When CrGa11Nb18 (#5) is calculated with r²SCAN, the formation energy is -0.36 eV/atom. When the (211) surface of ZrNi4As2 (P42/mnm) is calculated with RPBE, the DFT-RPBE adsorption energy E_ads of H is -0.52 eV, the DFT-RPBE adsorption energy E_ads of N is -0.22 eV and the RPBE adsorption energy of H relative to that of N is -0.30 eV. When Ca2LaNSn (#123) is calculated with r2SCAN+rVV10, the mass per unit volume is 4.82 g cm⁻³, the energy above the convex hull of competing phases is -87 meV atom⁻¹, the cohesive energy is 4.58 eV/atom and the total density of states (TDOS) at E_F is 0.03 per eV per atom. When B2FeMo2 (#127) is calculated with r²SCAN, the formation energy is -0.45 eV/atom. We ran r²SCAN on Nb8Rh (#148) and found that its rigidity modulus is 46 GPa and its Young modulus is 129 GPa. We ran GGA-PBEsol on the (101) surface of MgNiIn (Fddd) (no spin) and found that its surface energy per unit area is 1.18 J/m². We ran r²SCAN on Ba2CoO4 (P21/c) and found that its largest atomic magnetic moment is 2.90 Bohr magnetons, its magnetization is 0.00 T and its energy by which FM order is favored over the best competing order is -12 meV per magnetic atom. Experiment gives it an ordered moment of 2.69 μB (monoclinic, single crystal, for Co, 5 K, single-crystal neutron diffraction). When In4O9Sc2 (#165) is calculated with r2SCAN+rVV10, the mean atomic volume is 12.3 Å³ per atom. We ran r²SCAN on Ca12CrO32V7 (#1) and found that its rigidity modulus is 40 GPa and its Young modulus is 106 GPa. We ran r2SCAN+U on HfZr7Mo8O32 (I-42m) and found that its largest atomic magnetic moment is 1.31 Bohr magnetons, its magnetization is 0.37 T and its energy by which FM order is favored over the best competing order is 1 meV per magnetic atom. When InS3Si (#1) is calculated with r2SCAN+rVV10, the mass per unit volume is 3.38 g cm⁻³, the energy above the convex hull of competing phases is 23 meV atom⁻¹ and the cohesive energy is 4.04 eV/atom. When the neutral oxygen vacancy in scheelite-type MoO4Sr is calculated with r2SCAN with the RPA's correction, the formation energy of a neutral O vacancy including the random phase approximation correction is 5.16 eV.